formula, space group, system, functional, remark, result, measured
AlZn₄Ti₅, #123, -, DFT (r2SCAN), doubtful, Hill shear modulus 69.33 GPa; Young's modulus (Voigt–Reuss–Hill average) 173.7 GPa; elastic stiffness constant C11 207.5 GPa; elastic stiffness constant C12 49.53 GPa; elastic stiffness constant C13 93.59 GPa; elastic stiffness constant C33 166.2 GPa, -
La₃Te₂S(101̄0) surface, #164, 11.2 Å film, hybrid DFT (HSE06), -, calculated energy band gap 0.0 eV, -
Ni3P, -, "(001) film, about 10 Å thick, with Co for the outermost Ni", DFT (PBEsol), -, total magnetic moment per atom 0.2 Bohr magnetons per atom, -
ScLa₃Mg₄, #123, "neutral lanthanum on the magnesium site (9-fold site), 32-atom cell, from the pure elements", AM05, doubtful: it includes the strain energy of another functional's geometry, E_f 0.5 eV, -
Ca2Pt3CuAl4, C222, "Cd substituting for Al (site 1 of 3), 1 in 12", hybrid DFT (HSE06), -, N(E) within ~0.4 eV of E_F 0.361 states/eV per atom, -
Rb₂PBr₅, -, "(100)-oriented film, about 12 Å thick (on the ordered crystal's own axes)", HLE17, -, EA 4.7 eV, -
Al₂Ga₂P₃As, #35, "neutral phosphorus on the arsenic site, 32-atom cell", MS-PBEl, -, calculated largest spacing between adjacent energy levels near the Fermi level 1.714 eV; calculated energy of the lowest unoccupied state relative to the highest occupied state 1.714 eV, -
SnGaBaSb₃(010) surface, #11, 4.5 Å film, DFT (PBEsol), -, E_vac − E_VBM 3.8 eV, -
α-Ti, P63/mmc, "(10-11) surface, 6.6 Å film", DFT-LDA, -, E_vac − E_F 4.1 eV, Ti (P63/mmc): work function = 4.1 eV (photoelectric)
BaTe, #221, -, DFT (r2SCAN), -, a 4.243 Å, -
Hg₄TeSO₈, #3, -, r2SCAN+D3(BJ), -, reciprocal of the direction-averaged inverse hole effective mass 0.597 m_0; ΔE_mix vs. P2/c Hg₂SO₄ and P2/c Hg₂TeO₄ 6.461 meV per atom, -
InTa₄(001) surface, #87, 3.5 Å film, hybrid DFT (HSE06), doubtful, N(E) within ~0.2 eV of E_F 0.729 states/eV per atom, -
FeRu₂HfC, #123, "neutral iron vacancy defect, 30-atom cell", hybrid DFT (HSE06), -, N(E) within ~0.4 eV of E_F 0.258 states/eV per atom; spin polarization near E_F -26.09 %; total spin moment per cell 11.54 Bohr magnetons; largest on-site spin moment 2.826 Bohr magnetons, -
PdCrAs(001) surface, #62, 11.3 Å film, hybrid DFT (HSE06), -, total magnetic moment per atom 1.1 Bohr magnetons per atom, -
PuSb, Fm-3m, "(001) surface, 6.2 Å film", DFT (PBEsol), -, N(E) within ~0.2 eV of E_F 5.059 states/eV per atom; spin polarization near E_F 96.61 %; largest on-site spin moment 4.949 Bohr magnetons, -
U₃O₈, #65, -, DFT (PBEsol), -, average volume per atom 15 Å³/atom, U3O8 (C222): volume = 15.08 Å³/atom (diffraction)
Mo₂NbTa(110) surface, #123, 4.5 Å film, hybrid DFT (HSE06), -, calculated energy band gap 0.0 eV, -
Al₆AgNiRu₂, #5, "silicon substitutional on aluminum (site 4 of 6), 1 in 18", DFT (PBEsol), -, N(E) within ~0.4 eV of E_F 0.302 states/eV per atom, -
Al₅P₂Sb₃(100) surface, #44, 8.3 Å film, DFT (r2SCAN), -, EA 4.1 eV, -
GaInCu₂Pt₄, #139, -, hybrid DFT (HSE06), -, average volume per atom 15 Å³/atom, -
Ba₄SbBiO(100) surface, #107, 13.0 Å film, r2SCAN+D4, -, calculated energy band gap 0.0 eV, -
WMo3N2, P-4m2, "neutral Mo-on-W antisite, 24-atom cell", rev-vdW-DF2, -, N(E) within ~0.4 eV of E_F 0.613 states/eV per atom, -
Al₂Ta₃, #127, -, hybrid DFT (HSE06), -, N(E) within ~0.2 eV of E_F 0.230 states/eV per atom, -
AlAu(001) surface, #129, 15.8 Å film, DFT (r2SCAN), -, average distance from each atom to its closest neighbor 2.560 Å; vertical distance between the film's topmost and bottommost nuclei 13.74 Å; shortest interatomic contact 2.482 Å, -
V₆Ta₇(101̄1) surface, #166, 12.9 Å film, HSE12, doubtful: it includes the strain energy of another functional's geometry, surface formation energy 2.9 J m⁻², -
Al₂Pt₃Mg₃, #193, "lead substitutional on magnesium, 1 in 12", DFT (r2SCAN), -, a 7.626 Å; c lattice constant 5.269 Å; mean dopant–neighbour distance over the 15 closest atoms 3.150 Å; relative change in mean atomic volume 1.143 %, -
Sn₆Au₂NiPd(010) surface, #14, 6.4 Å film, hybrid DFT (HSE06), -, E_vac − E_F 4.4 eV, -
GaMg₃, #59, "mercury substitutional on gallium, 1 in 8", DFT-LDA, -, N(E) within ~0.4 eV of E_F 0.364 states/eV per atom, -
GaSc₃O, #63, -, WC, -, N(E) within ~0.4 eV of E_F 0.705 states/eV per atom, -
SnGaIr₂Ba, #129, -, MACE-MPA-0 (machine-learned potential), -, lowest optical-branch frequency at the BZ center (negative for an imaginary mode) 51.44 cm⁻¹, -
CuCs₅As₂, #166, -, DFT (r2SCAN), -, formation enthalpy -0.4 eV atom⁻¹, -
AuTi₄C₂As(112̄0) surface, #187, 4.6 Å film, r2SCAN+SOC, doubtful: it includes the strain energy of another functional's geometry, surface formation energy 2.1 J m⁻², -